First-principles data

rock-salt aluminum arsenide [Fm-3m, No. 225]; RPBE; atomic volume: 19.0 Å³ per atom [experimental value: AlAs (F-43m): volume 22.67 Å³/atom (diffraction)]
TiWO$_{5}$ [Pmn2$_{1}$, No. 31]; PET-OMAD-S (machine-learned potential); atomic volume: 13.1 Å³ per atom
ZrTi$_{3}$O$_{8}$ [Pm, No. 6]; PBE; atomic volume: 17.9 Å³ per atom
BaZrAl4Si2Ge2 [P2/m]; vdW-DF-C09; atomic volume: 21.2 Å³ per atom
silver copper sulfide [Cmcm, No. 63]; PET-OMAD-S+D3(BJ) (machine-learned potential); atomic volume: 16.1 Å³ per atom [experimental value: volume 18.00 Å³/atom (diffraction)]
4H-carbon; GFN1-xTB (tight binding); atomic volume: 5.6 Å³ per atom [experimental value: C (Fd-3m): volume 5.67 Å³/atom (303 K, diffraction)]
Co$_{3}$Ni$_{3}$P$_{4}$ [Pmm2, No. 25]; PBE; atomic volume: 11.8 Å³ per atom
Hf2Al [I4/mcm]; PET-OMat-S (machine-learned potential); atomic volume: 20.4 Å³ per atom
Li4Cd2SiGeO8 [C2]; PBE; atomic volume: 12.5 Å³ per atom
cadmium oxide [F-43m, No. 216]; RPBE; atomic volume: 17.7 Å³ per atom [experimental value: CdO (Fm-3m): volume 12.95 Å³/atom (diffraction)]
Au$_{6}$Cu [R-3m, No. 166]; EAM (force field); atomic volume: 16.0 Å³ per atom
WTe2 [Pmn21]; PBE+D3(BJ); atomic volume: 24.7 Å³ per atom
Al2PAs [Pmc21]; GFN1-xTB (tight binding); atomic volume: 21.4 Å³ per atom
CuCrBr$_{4}$ [P2/m, No. 10]; rVV10; atomic volume: 24.8 Å³ per atom
copper germanium selenide [Cc, No. 9]; r2SCAN; atomic volume: 21.5 Å³ per atom [experimental value: volume 21.48 Å³/atom (293 K, diffraction)]
In$_{3}$PSb$_{2}$ [Pmm2, No. 25]; PBEsol; atomic volume: 31.3 Å³ per atom
rutile molybdenum dioxide [P4$_{2}$/mnm, No. 136]; LDA; atomic volume: 10.5 Å³ per atom [experimental value: volume 11.02 Å³/atom (diffraction)]
Te$_{5}$Se [C2, No. 5]; PBE+D3(BJ); atomic volume: 30.7 Å³ per atom
Na$_{2}$FeCdAs$_{2}$ [P-4m2, No. 115]; SevenNet-0 (machine-learned potential); atomic volume: 21.7 Å³ per atom
LaGa$_{2}$ [Imma, No. 74]; r2SCAN; atomic volume: 22.9 Å³ per atom [experimental value: LaGa2 (P6/mmm): volume 23.79 Å³/atom (diffraction)]
Cu$_{4}$Zn$_{2}$HfTiSe$_{8}$ [C2, No. 5]; PBEsol; atomic volume: 22.0 Å³ per atom
Hf3Ta5C5 [Cm]; MACE-MPA-0 (machine-learned potential); atomic volume: 13.8 Å³ per atom
manganese pyrovanadate [C2/m, No. 12]; PET-OMat-S (machine-learned potential); atomic volume: 13.3 Å³ per atom [experimental value: volume 12.85 Å³/atom (diffraction)]
K$_{2}$BiAsSnS$_{6}$ [P3, No. 143]; MACE-MPA-0 (machine-learned potential); atomic volume: 27.7 Å³ per atom